Formula, Space group, Case, expt., Method, Remark, Result
rhombohedral BiAlO3, R3c, -1.5% biaxial strain in the (0001) plane, -, DFT (LDA), doubtful, hole conductivity effective mass (directional harmonic mean) 2.014 m_0
Sn2Ge2Se3Te, P4/mmm, at 1 GPa, -, DFT (LDA), -, volume per atom 24.3 Å3/atom
ordered In0.375Al0.625N, No. 6, at the lattice parameters of Ga3Al5N8, -, DFT-PBE, -, computed VBM–CBM gap 2.19 eV
In2AlAs2Sb, Imm2, +2.4% uniaxial strain along [001], -, PET-OMAD-S (machine-learned potential), -, volume per atom 28.6 Å3/atom
RuCoPtSi6, No. 44, +1.5% isotropic strain within the (100) plane, -, DFT-PBEsol, -, computed VBM–CBM gap 0.00 eV
Ba2MnSO6, No. 225, -, -, PBE+U, -, largest local spin magnetic moment μ_spin 4.590 Bohr magnetons
ruthenium tribromide, -, 2D sheet, -, DFT-PBEsol, without LO-TO splitting, highest phonon wavenumber at q = 0 (without LO–TO splitting) 246 1/cm
full-Heusler CrMn2Al, -, -, -, DFT (LDA), -, average DOS within approximately ±0.2 eV of the Fermi level 0.832 states/eV per atom; mean Fermi speed 2.397 10⁵ m/s; spin polarization near E_F -40.40 %; largest local spin magnetic moment μ_spin 0.676 Bohr magnetons
PbSi5Ge6, No. 8, -, -, WC, -, computed VBM–CBM gap 0.00 eV
VW2MoS8, P3m1, -, -, DFT-PBE, -, net magnetic moment μ 0.06 μB/atom
gallium monosulfide, -, 2D sheet, -, HSE03, -, ionization potential 6.67 eV
NaMgBO3, C2/c, -, -, DFT-PBEsol, -, average electron effective mass 0.46 m_0
YScAlN3, No. 156, -, -, SevenNet-l3i5 (machine-learned potential), -, bulk modulus B_0 180 GPa
palmierite-type Ba3Nb2O8, -, uniaxially strained by +4.5% along [1-100], unstrained Ba3Nb2O8 (R-3m): volume = 17.29 Å³/atom (diffraction), DFT-PBE, -, volume per atom 18.3 Å3/atom
TiNbO4, No. 115, -, -, DFT-PBE, -, net magnetic moment μ 0.14 μB/atom
ordered W0.5Mo0.5Se0.5Te1.5, No. 156, [11-20]–[1-100] shear strain: +2.25%, -, HSE06@PBE, -, computed E_g^dir 1.541 eV
ordered Si1.5Ge0.5C, No. 119, -, -, DFT-r2SCAN, -, volume per atom 13.7 Å3/atom
PdSn4, No. 68, -, formation enthalpy = -135 kJ/mol, SevenNet-0 (machine-learned potential), -, formation energy from the elements -0.26 eV atom⁻¹
Hf2Zr2C3N, R-3m, -0.8% biaxial strain in the (10-10) plane, -, DFT-PBE, -, strain along the (10-10) plane normal 0.404 %
ordered In0.5Ga0.5Sb0.75As0.25, No. 160, -, -, rev-vdW-DF2, -, volume per atom 31.6 Å3/atom
caesium dibromochloride, No. 123, -, -, PET-MAD-S 1.6 (machine-learned potential), -, volume per atom 48.0 Å3/atom
Fe2CoNi, P4/mmm, -, -, PET-OMat-S (machine-learned potential), without LO-TO splitting, highest phonon wavenumber at q = 0 (without LO–TO splitting) 257 1/cm
NiAs-type molybdenum mononitride, -, uniaxially strained by +2.25% along [0001], unstrained MoN (hexagonal): density = 9.2 g/cm³ (298 K), DFT-PBEsol, -, cell length a 2.810 Å; length of lattice vector c 5.767 Å; calculated density 9.257 g/cm3; mean nearest-neighbour (NN) spacing 2.171 Å; shortest bond length from N to its first coordination sphere 2.171 Å; distance from N to its farthest first-shell neighbor 2.171 Å
lead(II) titanate, No. 221, at the lattice parameters of PbHfO3, -, DFT-HSE06, -, computed E_g^dir 2.835 eV